According to HISS+SOC, monoclinic CsC2O2 in C2/m has a calculated band gap Eg of 4.72 eV.

According to HSE06+D3(BJ), rhombohedral AlGeTe in R-3m has a calculated band gap Eg of 1.16 eV.

According to hybrid DFT (HSE06), epsilon-SnAg3 in Pmmn (-2% (001) biaxial strain) has a calculated band gap Eg of 0.00 eV. In the lab, unstrained SnAg3 (Pmmn) shows a band gap of 0 eV (a metal, no gap).

At the hybrid DFT (HSE06) level, cubic Cu4LiNb in F-43m shows a calculated band gap Eg of 0.00 eV.

At the DFT (r2SCAN) level, rhombohedral ordered Mg0.75Cd0.25Se in R-3m (lattice fixed to that of Mg3ZnSe4) shows a calculated band gap Eg of 1.63 eV.

At the TASK level, trigonal AlGa2BP4 in P3m1 (+3% (10-10) biaxial strain) shows a calculated band gap Eg of 1.03 eV.

According to evGW@r2SCAN, orthorhombic SnAg2Se2Te in Cmc21 has a calculated band gap Eg of 0.49 eV.

At the sX-LDA level, trigonal Sn5Ge4Pb3 in P3m1 shows a calculated band gap Eg of 0.00 eV.

According to LDA (VWN), trigonal In6AsSb5 in P3m1 has a calculated band gap Eg of 0.00 eV.

At the hybrid DFT (HSE06) level, SnPbS2 in R-3m shows a calculated band gap Eg of 0.24 eV. Experimentally, SnPbS2 (Pnma) has an optical gap of 1.05 eV.

At the r2SCAN+D3(BJ) level, monoclinic Au2CdGeS2Se2 in C2 shows a calculated band gap Eg of 1.43 eV.

According to hybrid DFT (HSE06), orthorhombic Al2GaInN4 in Pmm2 has a calculated band gap Eg of 2.98 eV.

According to ωB97X, hexagonal silicon carbide in P-6m2 has a calculated band gap Eg of 7.18 eV. In experiments on SiC (phase not stated), the band gap is 3.26 eV.

At the rev-vdW-DF2 level, tetragonal ordered Hf0.5Ti0.5O2 in I41md (under uniaxial strain of +2.4% in the [001] direction) shows a calculated band gap Eg of 2.26 eV. Measurements on Hf0.5Ti0.5O2 (orthorhombic, Pbcn) find an optical gap of 3.42 eV (film, annealed, indirect allowed transition, XPS Hf:Ti 0.38:0.62, optical absorption).

At the optPBE-vdW level, orthorhombic Pt2Ta in Cmcm shows a calculated band gap Eg of 0.00 eV.

According to r2SCAN+rVV10, tetragonal Co2MgB2 in I4/mmm has a calculated band gap Eg of 0.00 eV.

At the HLE17 level, ZnSeF in C2 (+0.8% biaxial strain in the (001) plane) shows a calculated band gap Eg of 2.29 eV.

According to hybrid DFT (HSE06), rhombohedral Ag3Na3Sb2 in R-3m (under uniaxial strain of +1% in the [0001] direction) has a calculated band gap Eg of 0.79 eV.

According to hybrid DFT (HSE06), SrCu2Se2 in I4/mmm (on the lattice of SrCu2S2) (remark: doubtful: two programs disagree under PBEsol) has a calculated band gap Eg of 1.46 eV.

According to DFT (PBEsol), tetragonal CsF2 in I4/mmm (+3.6% [110]/[001] shear strain) has a calculated band gap Eg of 0.00 eV.

According to HSE03+SOC, tetragonal WZrGe2Si2 in P4mm has a calculated band gap Eg of 0.00 eV.

According to hybrid DFT (HSE06), monoclinic InCu3Y2 in Cm has a calculated band gap Eg of 0.00 eV.

At the hybrid DFT (HSE06) level, Y3GeTeSe in C2 shows a calculated band gap Eg of 0.00 eV.

According to r2SCAN-L, rhombohedral GaCuNiSr in R3m has a calculated band gap Eg of 0.00 eV.

According to hybrid DFT (HSE06), hexagonal ordered W0.5Mo0.5Si in P-6m2 has a calculated band gap Eg of 0.00 eV.

At the hybrid DFT (HSE06) level, cubic AgPtScMg in F-43m shows a calculated band gap Eg of 0.00 eV.

At the HSE12s level, Al4RhNi in I4/mmm (on the lattice of Mg4RhNi) shows a calculated band gap Eg of 0.00 eV.

At the hybrid DFT (HSE06) level, monoclinic Bi2Ga2Fr2O in C2/m shows a calculated band gap Eg of 0.50 eV.

At the HSEsol level, 4H-SnS2 in P63mc shows a calculated band gap Eg of 2.06 eV. Experimentally, it has a band gap of 2.22 eV (4-layer polytype, optical absorption).

At the DFT (LDA) level, Ga2SeTe2 in Imm2 (+3% biaxial strain in the (001) plane, other dimensions held) shows a calculated band gap Eg of 0.82 eV. Experimentally, unstrained Ga2SeTe2 (defect zincblende, vacancies without long-range order, F-43m) has a band gap of 1.27 eV (optical transmission and reflectance).

At the DFT (r2SCAN) level, ScHfNi2 in Cmmm shows a calculated band gap Eg of 0.00 eV.

At the DFT (PBEsol) level, K2NiBr5 in I4mm shows a calculated band gap Eg of 0.21 eV.